Computed values

We ran PBE+D4 on cesium chloride (space group P6$_{3}$/mmc, hexagonal) and found that its ε$_{∞}$ (isotropic average) is 2.141. Experiment gives CsCl (Pm-3m) an electronic permittivity of 2.67.

We ran PBE+D3(BJ) on Janus SnSSe (space group P3m1, trigonal) (remark: doubtful) and found that its ε$_{∞}$ (isotropic average) is 10.20.

When ordered W$_{0.5}$Mo$_{0.5}$SeTe (space group P-6m2, hexagonal) (-2.25% (0001) biaxial strain) is calculated with PBEsol+D3(BJ) (remark: doubtful), the ε$_{∞}$ (isotropic average) is 17.43.

We ran r2SCAN on CuAlTi$_{2}$O$_{6}$ (space group R3, rhombohedral) (remark: doubtful) and found that its ε$_{∞}$ (isotropic average) is 8.156 and its polarization-averaged long-wavelength refractive index is 2.856.

When ordered AlP$_{0.5}$As$_{0.5}$ (space group P3m1, trigonal) is calculated with PBEsol, the ε$_{∞}$ (isotropic average) is 8.828.

We ran PBEsol on K$_{4}$ZnP$_{2}$ (space group R-3m, rhombohedral) (+1% (0001) biaxial strain) (remark: doubtful) and found that its ε$_{∞}$ (isotropic average) is 4.741 and its polarization-averaged long-wavelength refractive index is 2.178.

When Ga$_{5}$AlP$_{6}$ (space group P3m1, trigonal) (+1% (0001) biaxial strain) is calculated with PBE (remark: doubtful), the ε$_{∞}$ (isotropic average) is 10.09.

We ran PBE on Tl$_{3}$AsSe$_{2}$S (space group Cm, monoclinic) (under uniaxial strain of +0.8% in the [001] direction) (remark: doubtful) and found that its ε$_{∞}$ (isotropic average) is 9.552 and its polarization-averaged long-wavelength refractive index is 3.091.

When Li2CdZnP2 (space group R3m) (-2% biaxial strain in the (0001) plane) is calculated with PBEsol (remark: doubtful), the ε$_{∞}$ (isotropic average) is 10.43 and the polarization-averaged long-wavelength refractive index is 3.230.

We ran PBE on bismuth scandate (space group R3m, rhombohedral) (under an applied pressure of 5 GPa) and found that its ε$_{∞}$ (isotropic average) is 5.543, its polarization-averaged long-wavelength refractive index is 2.354 and its signed birefringence (n$_{ε}$ − n$_{ω}$) is -0.093.

When ordered In$_{0.5}$Al$_{0.5}$N (space group P3m1, trigonal) (under uniaxial strain of +1.5% in the [0001] direction) is calculated with LDA (remark: doubtful), the ε$_{∞}$ (isotropic average) is 6.475.

We ran PBEsol on K$_{4}$Ag$_{2}$AsBi (space group Amm2, orthorhombic) (+1.5% (001) biaxial strain) (remark: doubtful) and found that its ε$_{∞}$ (isotropic average) is 7.766 and its polarization-averaged long-wavelength refractive index is 2.787.

We ran r2SCAN on HfSiC$_{2}$ (space group P3m1, trigonal) (remark: doubtful) and found that its ε$_{∞}$ (isotropic average) is 11.26 and its polarization-averaged long-wavelength refractive index is 3.355.

When rock salt lithium chloride (space group Fm-3m, cubic) is calculated with PBE, the ε$_{∞}$ (isotropic average) is 2.958, the polarization-averaged long-wavelength refractive index is 1.720 and the signed birefringence (n$_{ε}$ − n$_{ω}$) is 0.000. When it is measured, the electronic permittivity is 2.75 (NaCl structure, 290 K) and the refractive index is 1.662 (at 589 nm, 298 K).

We ran LDA on tetragonal BiOBr (space group P4/nmm) (+2.4% biaxial strain in the (001) plane) and found that its ε$_{∞}$ (isotropic average) is 7.354, its polarization-averaged long-wavelength refractive index is 2.712 and its signed birefringence (n$_{ε}$ − n$_{ω}$) is -0.361. Experiment gives BiOBr (layered BiOBr, P4/nmm) a refractive index of 2.2 (nanostructure, at 1550 nm, in the basal plane, spectral ellipsometry).

We ran PBEsol on chalcopyrite-type zinc germanium phosphide (remark: doubtful) and found that its ε$_{∞}$ (isotropic average) is 12.19 and its polarization-averaged long-wavelength refractive index is 3.492. Experiment gives it an electronic permittivity of 10.07 (chalcopyrite) and a refractive index of 3.09 (chalcopyrite).

When Al4P3As (space group Amm2) is calculated with PBEsol, the ε$_{∞}$ (isotropic average) is 8.676 and the polarization-averaged long-wavelength refractive index is 2.946.

We ran PBE on Ga$_{2}$AlPAs$_{2}$ (space group Imm2, orthorhombic) (-0.5% (001) biaxial strain) (remark: doubtful) and found that its ε$_{∞}$ (isotropic average) is 11.42 and its polarization-averaged long-wavelength refractive index is 3.380.

We ran PBEsol on ScCdInO$_{4}$ (space group R3m, rhombohedral) (remark: doubtful) and found that its ε$_{∞}$ (isotropic average) is 4.997 and its polarization-averaged long-wavelength refractive index is 2.236.

When vacancy-ordered double perovskite rubidium hexachlorostannate is calculated with PBE, the ε$_{∞}$ (isotropic average) is 2.722, the polarization-averaged long-wavelength refractive index is 1.650 and the signed birefringence (n$_{ε}$ − n$_{ω}$) is 0.000. As measured, it has a refractive index of 1.658 (at 589 nm).

We ran PBEsol on K$_{3}$BaSe$_{2}$Br (space group P4/mmm, tetragonal) (remark: doubtful) and found that its ε$_{∞}$ (isotropic average) is 3.866 and its polarization-averaged long-wavelength refractive index is 1.966.

We ran PBEsol on LaSc$_{2}$S$_{4}$I (space group P4/mmm, tetragonal) (remark: doubtful) and found that its ε$_{∞}$ (isotropic average) is 6.345 and its polarization-averaged long-wavelength refractive index is 2.519.

We ran LDA on gallium nitride and found that its ε$_{∞}$ (isotropic average) is 5.794 and its polarization-averaged long-wavelength refractive index is 2.407. In experiments on GaN (P63mc), the electronic permittivity is 5.35 (hexagonal, 298 K) and the refractive index is 2.6 (near the band-gap wavelength).

We ran PBE on ScAlN2 (space group Pmmn) (remark: doubtful) and found that its ε$_{∞}$ (isotropic average) is 8.044 and its polarization-averaged long-wavelength refractive index is 2.836.